PET-OMat-S+D3(BJ) (machine-learned potential) gives monoclinic GeO4Si in P2_1 (+0.75% biaxial strain in the (001) plane) an energy relative to the unstrained cell of 0.277 meV/atom and a mean in-plane stress, positive in tension of 0.429 GPa.

DFT (LDA) gives hexagonal-diamond germanium (+2.4% biaxial strain in the (0001) plane) an energy relative to the unstrained cell of 13.37 meV/atom and a mean in-plane stress, positive in tension of 3.933 GPa.

EAM (force field) predicts that face-centered cubic gold (at 6 GPa) has a volume of 16.4 Å³/atom. Measurements on Au (Fm-3m) at ambient pressure find a volume of 16.88 Å³/atom (293 K, diffraction).

DFT-PBE gives Mo in Im-3m a density of states within about 0.2 eV of the Fermi level of 0.624 states/eV per atom, a mean Fermi velocity of 7.848 10⁵ m/s, a shear modulus (Hill average) of 119.1 GPa, a Young's modulus (Hill average) of 310.2 GPa, an elastic constant C11 of 464.1 GPa and an elastic constant C12 of 159.8 GPa. Experiment gives it a shear modulus of 122.9 GPa (300 K, Hill average from single-crystal stiffnesses), a Young's modulus of 329 GPa (wire), a C11 of 460 GPa (bcc) and a C12 of 176 GPa (single crystal, 293 K, ultrasonic).

DFT (LDA) predicts that TiNbGe4 in F222 has a density of states within about 0.2 eV of the Fermi level of 0.362 states/eV per atom.

PBE0 predicts that Ge2Al2O5 in P-3m1 (on the lattice of Ge2Ga2O5) has a computed band gap of 1.63 eV.

SevenNet-l3i5+D3(BJ) (machine-learned potential) gives monoclinic AlCu2O4Sc in C2/m a shear modulus (Hill average) of 53.69 GPa, a Young's modulus (Hill average) of 144.4 GPa, a Poisson's ratio (Hill average) of 0.345, a longitudinal speed of sound in a polycrystal of 6.872 km/s, a transverse speed of sound in a polycrystal of 3.340 km/s and an elastic Debye temperature of 497.2 K.

DFT-r2SCAN gives Y2ScAlO6 in I4/m (remark: doubtful) a hole mass (harmonic mean over directions) of 1.096 m_e.

PET-MAD-S 1.6 (machine-learned potential) gives monoclinic Cd5HgTe6 in C2/m (at 2 GPa) a volume of 27.7 Å³/atom.

MACE-MPA-0 (machine-learned potential) predicts that orthorhombic AsNbO6Pb2 in Pmm2 has a volume of 15.6 Å³/atom.

DFT-PBE gives tetragonal O9Sr3Ti2Zr in P4/mmm (at 2 GPa) a lattice constant a of 4.020 Å, a lattice constant c of 11.96 Å, a density of 5.102 g/cm³, a mean distance to the nearest neighbour of 2.135 Å, a shortest distance from Ti to its first shell of neighbours of 1.921 Å and a longest distance from Ti to its first shell of neighbours of 2.010 Å.

mBJ gives monoclinic S3TeZn4 in Cm a computed band gap of 2.27 eV.